Crystal & Symmetry & experiment & Functional & Mean atomic volume [Å^3/atom] \\
\hline
ScAlCO & R-3m & volume 11.55 Å³/atom (293 K, diffraction) & r²SCAN & 11.8 \\